wurtzite aluminum nitride by LDA → ΔEf -1.7 eV per atom; vs expt.: formation enthalpy -76.47 kcal/mol, or -1.658 eV/atom (single crystal, 298.15 K, direct nitridation calorimetry)
InGa2P3 in I-4m2, -2.4% uniaxial strain along [100] by HSE06@PBE → theoretical bandgap 1.9 eV
BaHfTi2O7 in Imma, at 8 GPa by r²SCAN+rVV10 → theoretical bandgap 3.1 eV
CuAu-ordered Ga2SbAs in P-4m2, +2.25% shear strain between [110] and [001] by PBE (remark: without LO-TO splitting) → top zone-centre optical mode 226 cm-1
SnGe2O6 in C2, no. 5, C2 order with 33% unlike pairs by PBEsol (remark: doubtful: it includes the strain energy of another functional's geometry) → ΔEf -1.5 eV per atom
PtPdSi2 in P2_1/m, no. 11 by PET-OMat-S (machine-learned potential) → ΔEf -0.6 eV per atom
La3Al in Pm-3m, on the lattice of La3In by PBEsol → DOS near EF (about ±0.2 eV) 1.360 states/eV per atom, avg. Fermi velocity vF 3.168 10⁵ m/s, G_VRH 20.08 GPa, Young's modulus (Voigt–Reuss–Hill average) 50.77 GPa, elastic stiffness c11 55.71 GPa, elastic stiffness c12 26.05 GPa
titanium nitride in Fm-3m, no. 225, on the lattice of VN by PBEsol → DOS near EF (about ±0.2 eV) 0.352 states/eV per atom, avg. Fermi velocity vF 8.131 10⁵ m/s
alpha-Sr3P2O8, +2% uniaxial strain along [11-20] by MACE-MPA-0+D3(BJ) (machine-learned potential) → mean atomic volume 13 A^3/atom; vs expt.: unstrained Sr3P2O8 (R-3m): volume 12.76 Å³/atom (300 K, diffraction)
Cs3KAg2Sb2 in Pm, no. 6 by RPBE → theoretical bandgap 1.2 eV
CsLaO2 in P63/mmc by HSE06@PBE → theoretical smallest direct gap 4.424 eV
wurtzite zinc telluride in P6_3mc, no. 186 by PBEsol+D3(BJ) → G_VRH 19.92 GPa, Young's modulus (Voigt–Reuss–Hill average) 53.24 GPa, elastic stiffness c11 83.62 GPa, elastic stiffness c12 44.80 GPa, elastic stiffness c13 33.70 GPa; vs expt.: ZnTe (F-43m): shear modulus 23.5 GPa, Young's modulus 60 GPa (polycrystal, 298 K)
TeMoN3F3 in Cm by rev-vdW-DF2 → effective mass of electrons 0.26 mₑ
Pb3Nb2SnO9 in P4mm, no. 99 by PBEsol → ΔEf -1.9 eV per atom
Ti3TaIrCu5 in Amm2, no. 38, at 8 GPa by PBEsol → mean atomic volume 13 A^3/atom
Rb2Ge2Cl3Br3 in P-4m2, no. 115, on the lattice of Cs2Ge2Cl3Br3 by HSE06@PBE → theoretical smallest direct gap 0.988 eV
AgMoO3 in Pm-3m, no. 221, on the lattice of AgNbO3 by r2SCAN → theoretical bandgap 0.0 eV
C11b Cr2Al in I4/mmm by rVV10 (remark: doubtful: it includes the strain energy of another functional's geometry) → ΔEf -0.1 eV per atom; vs expt.: formation enthalpy -32.7 kJ/mol (C11)
TaZrS3Te in P3m1, no. 156, at 0.5 GPa by r²SCAN+D3(BJ) → DOS near EF (about ±0.2 eV) 0.525 states/eV per atom
Ba4PbSn5O15 in P4/mmm, no. 123 by r2SCAN → effective mass of electrons 0.22 mₑ
WMoS4 in P-6m2, no. 187, -1.2% biaxial strain in the (0001) plane by PBE+D3(BJ) → unit-cell edge length a 3.113 angstrom, length of lattice vector c 12.15 angstrom, crystallographic density Dx 6.644 g/cm^3, mean nearest-neighbour distance 2.395 angstrom, shortest S–X distance (X in the first shell) 2.391 angstrom, distance from sulfur to the furthest atom in its first coordination sphere 2.400 angstrom
TiMoSe4, isolated sheet by PBEsol → workfunction 5.6 eV
vanadium disulfide, isolated sheet by PW91 (remark: doubtful) → DOS near EF (about ±0.2 eV) 0.755 states/eV per atom, largest on-site spin moment 0.185 μB
W2Nb2Se7Te in Pm, +3% biaxial strain in the (001) plane by r²SCAN+rVV10 → DOS near EF (about ±0.4 eV) 0.419 states/eV per atom